Simulation summary

crystal & symmetry & case & functional & average volume per atom [Å³/atom] & experiment \\
\hline
AlB2-type YB2 & P6/mmm & - & CHGNet 0.3.0 (machine-learned potential) & 12.2 & volume = 12.12 Å³/atom (diffraction) \\
YScTa$_{2}$O$_{8}$ & P2 & (001) plane strained biaxially by -1.6% & AM05 & 11.7 & - \\
NbP & I4$_{1}$md & - & PBE & 16.1 & - \\
Ba$_{3}$InCoO$_{6}$ & R$\bar{3}$c & - & PBE+U & 15.5 & - \\
RhAuPb$_{4}$ & I422 & - & PBE & 24.7 & - \\
CsSr$_{4}$ & R$\bar{3}$m & - & PBEsol & 57.5 & - \\
Zn$_{4}$ZrSb$_{2}$As$_{2}$ & P4/mmm & - & PBEsol & 21.8 & - \\
CsGd$_{2}$CuS$_{4}$ & Cmcm & - & PBE+U & 25.2 & - \\
SiGeO4 & Cmmm & - & PBE & 8.9 & - \\
FePd$_{2}$Pt & Pmmm & +1.6% uniaxial strain parallel to [010] & EAM (force field) & 13.9 & - \\
TaW2MoS8 & Pmm2 & -2% uniaxial strain along [100] & rev-vdW-DF2 & 18.0 & - \\
La$_{2}$YAl$_{3}$O$_{9}$ & P4/mmm & (001) plane strained biaxially by +0.75% & r²SCAN & 10.7 & - \\
TaNbV$_{2}$N$_{4}$ & Pm & - & PET-OMat-S (machine-learned potential) & 9.9 & - \\
MoN & F$\bar{4}$3m & - & r2SCAN+D3(BJ) & 12.3 & MoN (P63mc): volume = 10.01 Å³/atom (diffraction) \\
MgZnSn4O10 & Amm2 & - & PBEsol & 13.1 & - \\
LiTi$_{2}$Fe$_{6}$O$_{13}$ & P1 & - & PBE+U & 11.6 & - \\
CaLi$_{2}$Si$_{2}$ & I4/mmm & P = 6 GPa & PET-MAD-S 1.6 (machine-learned potential) & 17.3 & - \\
SnSiGe$_{2}$ & P$\bar{4}$m2 & (001) plane strained biaxially by +2% & RPBE & 27.2 & - \\
goethite (HFeO$_{2}$) & - & - & MACE-MPA-0 (machine-learned potential) & 9.1 & volume = 8.63 Å³/atom (273 K, diffraction) \\
SnGeTe$_{2}$ & C2/m & (100) plane strained biaxially by -1.5% & PET-MAD-S 1.6 (machine-learned potential) & 29.3 & - \\
HfVMo2 & P2/m & - & PBEsol & 15.9 & - \\
orthorhombic SiS$_{2}$ & - & - & PBE+D3(BJ) & 23.7 & volume = 24.65 Å³/atom (diffraction) \\
TiNbN$_{2}$ & C2/m & +1.6% uniaxial strain parallel to [100] & LDA & 9.8 & - \\
Hf$_{2}$MoN$_{3}$ & Immm & - & PBE & 11.3 & - \\
TiO$_{2}$ & P6$_{2}$22 & (10$\bar{1}$0) plane strained biaxially by +2% & optB88-vdW & 20.2 & unstrained TiO2 (P42/mnm): volume = 10.41 Å³/atom (diffraction) \\
TiV$_{2}$ & Fd$\bar{3}$m & -0.75% uniaxial strain parallel to [111] & MEAM (force field) & 14.9 & - \\
Li$_{3}$Al$_{2}$ & R$\bar{3}$m & (0001) plane strained biaxially by +2% & PBE & 16.9 & - \\
CaPbTe2 & P4/mmm & +1.6% biaxial strain in the (001) plane & optB88-vdW & 35.5 & - \\
Bi2InGaO6 & P-6m2 & - & MACE-MPA-0 (machine-learned potential) & 14.7 & - \\
Cd$_{3}$PSb & Pmm2 & (001) plane strained biaxially by +1% & PET-OMat-S (machine-learned potential) & 28.3 & - \\
Pb$_{5}$Si$_{3}$C$_{4}$ & Pm & - & PET-OMat-S (machine-learned potential) & 23.1 & - \\
Zn2SSe & P3m1 & -0.5% biaxial strain in the (0001) plane & Stillinger-Weber (force field) & 21.3 & - \\